Within r²SCAN+D3(BJ), a neutral S vacancy (site 1 of 5) in Mg2Zn4S5Se [Cm] (36-atom cell, from the pure elements) is found to have a formation energy of 4.45 eV. Ba3Pd4Zn4 [I-43m, #217] was studied in r2SCAN meta-GGA, where its volume equals 23.4 Å³ per atom. Within N12-SX, BiSbS3 [C2/m, #12] is found to have a calculated smallest direct gap of 1.776 eV. Within r²SCAN+D3(BJ), a 2D form of PdTeI2 [P21/m, #11] (2 layers) is found to have an ionization potential of 5.71 eV. Ge substituting for Ta (site 2 of 2) in Bi4Ta2O11 [P-1] (1 in 4) was studied in HISS, where its calculated widest gap near the Fermi level equals 2.789 eV, its calculated gap between filled and empty levels equals 1.272 eV, its net spin moment of the cell equals 1 μB and its largest spin moment on one atom equals 0.233 μB. Within DFT (PBEsol), neutral V_Ag in Rb5AgSb2 [R-3m, #166] (32-atom cell, from the pure elements) is found to have a formation energy of 1.12 eV. V2Pt3Pd [Cmmm] was studied in DFT (PBEsol) (remark: without LO-TO splitting), where its highest zone-center phonon frequency equals 264 cm⁻¹. Within DFT-LDA, neutral V_Al (site 2 of 4) in Ga3Al5As8 [Cm, #8] (32-atom cell, from the pure elements) (remark: doubtful: it includes the strain energy of another functional's geometry) is found to have a formation energy of 4.05 eV. The (100) facet of YZrGe [P4/nmm, #129] (12.4 Å film) was studied in HSE12s, where its work function equals 3.53 eV. Within DFT (PBEsol), Na_Pt (site 1 of 3) in PtS [P42/m, #84] (1 in 16) is found to have a substitution energy of 0.52 eV. Within HSE03+SOC, Tl5F3Br2 [C2/m] is found to have a calculated band gap of 2.54 eV. Within PET-OMat-S (machine-learned potential), In substituting for Ag (4-fold site) in Sr2Ag3ZnAl4 [C222] (1 in 9) is found to have a substitution energy of -0.10 eV. Pb2Sn2TeSe3 [Cm, #8] was studied in r²SCAN+rVV10, where its mean electron effective mass equals 0.22 electron masses. Within rVV10, Sn2S3 [P21/m] is found to have a volume of 24.9 Å³ per atom. Experiment gives Sn2S3 (Pnma) a volume of 23.28 Å³/atom (diffraction). SrZrSb2O8 [Cmmm] was studied in SevenNet-l3i5+D3(BJ) (machine-learned potential), where its shear modulus (Hill average) equals 67.97 GPa, its Young's modulus (Hill average) equals 178.0 GPa, its highest zone-centre vibration of the computed cell equals 758.0 cm⁻¹, its Poisson's ratio (Hill average) equals 0.309, its longitudinal speed of sound in a polycrystal equals 6.623 km/s and its transverse speed of sound in a polycrystal equals 3.480 km/s. Within DFT (PBEsol), the (11-20) facet of Ni2CuIn2 [P3m1, #156] (4.2 Å film) is found to have a surface energy of 1.16 J/m². Within r2SCAN meta-GGA, Al2Ga2NPAs2 [C2, #5] is found to have a bulk modulus of 98 GPa. Within r2SCAN meta-GGA, a neutral vanadium-on-Ru antisite defect in VRuAg2 [P4/nmm, #129] (32-atom cell) is found to have a density of states within about 0.4 eV of the Fermi level of 0.531 states/eV per atom. Within HSE06 hybrid DFT, the (100) facet of Ag3Zn4Al4 [P-1, #2] (4.7 Å film) is found to have a calculated band gap of 0.00 eV. Within DFT-LDA, a neutral As vacancy (site 2 of 4) in InAl5P2As4 [Pm] (24-atom cell, from the pure elements) (remark: doubtful: it includes the strain energy of another functional's geometry) is found to have a formation energy of 2.73 eV. MgVN2 [R-3m] was studied in SevenNet-0 (machine-learned potential), where its lowest optical phonon at the zone centre (negative if imaginary) equals -221.1 cm⁻¹. Cu_Sn in SnSe [I4/m, #87] (1 in 12) was studied in DFT-LDA (remark: doubtful: it includes the strain energy of another functional's geometry), where its substitution energy equals 1.09 eV. Sc4FeAl3 [P4/mmm, #123] was studied in HSE06 hybrid DFT, where its density of states within about 0.2 eV of the Fermi level equals 0.241 states/eV per atom. Within GAM, RhCu5Al6 [Cmmm, #65] (remark: doubtful: it includes the strain energy of another functional's geometry) is found to have a formation energy of -0.33 eV per atom. The (100) facet of Ti2Pt3Zn [C2/m, #12] (4.1 Å film) was studied in WC, where its calculated band gap equals 0.00 eV. Within r2SCAN meta-GGA, InGaZnO4 [Cm, #8] is found to have a density of 6.352 g/cm³, a mean distance to the nearest neighbour of 1.986 Å and a mean distance from Zn to its 4 nearest neighbours of 1.992 Å. As measured, InGaZnO4 (R-3m) has a density of 6.1 g/cm³ (single crystal, epitaxial film, X-ray reflectivity). SrPt3Ga2 [P6/mmm] was studied in DFT (PBEsol), where its density of states within about 0.4 eV of the Fermi level equals 0.295 states/eV per atom. Within SevenNet-l3i5 (machine-learned potential), Hf3ZrNi4Ga2Sb2 [C2, #5] is found to have a formation energy of -0.65 eV per atom. Within r2SCAN meta-GGA, Ni3Fe2Cu3 [Cmmm, #65] is found to have a bulk modulus of 182 GPa. Ba2V3O9 [P21] was studied in SCAN+rVV10, where its largest spin moment on one atom equals 0.984 μB. Within r2SCAN meta-GGA, Zn_Al in LiHfPtAl [F-43m, #216] (1 in 8) is found to have a substitution energy of 1.30 eV. Within r2SCAN meta-GGA, neutral B_i in La3Fe2Cu2Si4 [Immm, #71] (33-atom cell) is found to have a density of states within about 0.4 eV of the Fermi level of 0.580 states/eV per atom.